1. K2Na2Gd4Nb2O13 (space group No. 15): HSE06 hybrid DFT calculated energy gap 5.49 eV
2. BiS2 (space group No. 12): HSE06+D3 calculated energy gap 1.62 eV [measured: band gap = 1.1 eV (monoclinic high-pressure phase, powder, UV-Vis-NIR spectroscopy)]